Calculated properties

Formula  Symmetry  System  experiment  Theory  Remark  Result
Mg3Ag2Cd3  P-62m  -  -  r²SCAN  -  density ρ 6.48 g/cm3; decomposition energy (negative if stable) 17 meV atom⁻¹; electronic density of states at the Fermi level N(EF) 0.25 per eV per atom
Rh2CuZn3 intermetallic  #65  (110)-oriented surface  -  r2SCAN+rVV10  -  γ_surf 2.1 J/m^2
CuBe2  Fd-3m  -  -  r²SCAN  -  modulus of rigidity 141 GPa; Young modulus 320 GPa
Cd2SiO4  #148  -  -  r²SCAN  -  net magnetic moment μ 0.0 Bohr magnetons per atom
Ca3AlN3  P21/c  -  density 2.993 g/cm³ (monoclinic, single crystal, calculated from X-ray cell)  r²SCAN  -  density ρ 3.09 g/cm3; decomposition energy (negative if stable) -8 meV atom⁻¹; atomisation energy per atom 4.67 eV/atom
(110) MgGa2SiN4 surface  #31  against: TiO2  -  HSE06, as a correction to r2SCAN+rVV10  about 0.8 eV more on a face of like energy  ionization energy (HSE06) 5.99 eV; EA (HSE06) 1.31 eV
KAgBi2O4  C2  -  -  G0W0@r2SCAN  -  calculated G₀W₀ gap 2.40 eV
K2Mg3SiP4  #68  no spin  -  HSE06  -  calculated smallest valence-to-conduction band separation at the same k-point 2.47 eV; density ρ 2.05 g/cm3
La3Pt4Ga7  C2/m  (100) surface  -  r2SCAN+rVV10  -  γ_surf 1.4 J/m^2
Co5Al3 intermetallic  #65  -  -  r²SCAN  -  net magnetic moment μ 0.7 Bohr magnetons per atom
V2SiO4  #62  -  -  r2SCAN+U  -  calculated smallest valence-to-conduction band separation at the same k-point 2.28 eV
marcasite FeTe2  #58  Ir on the Fe site (IrFe)  -  the study of a defect (r2SCAN, against HSE06's band edges)  -  E_form (mid-gap Fermi level, growth conditions favoring the defect) 0.22 eV
calcium iron aluminum oxide (Ca2FeAlO5)  #46  -  density 3.77 g/cm³  r²SCAN  -  density ρ 3.75 g/cm3; decomposition energy (negative if stable) 7 meV atom⁻¹; atomisation energy per atom 5.81 eV/atom
scandium titanium nitride (ScTi2N2)  #12  neutral missing N atom (VN), N-rich  -  r²SCAN  -  formation energy 4.4 eV
BaAu11Ga intermetallic  #12  -  -  r²SCAN  -  formation energy per atom -0.3 eV/atom
lutetium tantalum technetium oxide (Lu12Ta3TcO28)  #5  -  -  r²SCAN  the magnetic order is undecided  net magnetic moment μ 0.0 Bohr magnetons per atom
magnesium molybdenum oxide (Mg2MoO5)  #12  -  -  r²SCAN  -  B0 54 GPa
ordered Mg0.75Zn0.25S  #215  -  -  r2SCANh  -  calculated Eg 4.2 eV
niobium carbide (Nb2C)  #164  -  -  PBEsol  -  net magnetic moment μ 0.0 Bohr magnetons per atom
cubic BaZrO3  Pm-3m  -  band gap 4.76 eV (cubic perovskite, UV-visible transmittance)  HSE06  -  calculated Eg 4.7 eV
NiSb2  Pnnm  -  -  r²SCAN  -  net magnetic moment μ 0.0 Bohr magnetons per atom
scandium rhodium tungsten oxide (Sc11RhW12O48)  #10  -  -  r2SCAN+U  -  largest local moment 0.45 μ_B; volume magnetization μ0M 0.00 T; energetic preference for ferromagnetism over the lowest-lying alternative ordering -3 meV per magnetic atom
zinc beryllium selenide (ZnBe26Se27)  #216  -  -  r²SCAN  -  net magnetic moment μ 0.0 Bohr magnetons per atom
PrLuO3 perovskite  -  -  -  r²SCAN  4f moments left out  net magnetic moment μ 0.0 Bohr magnetons per atom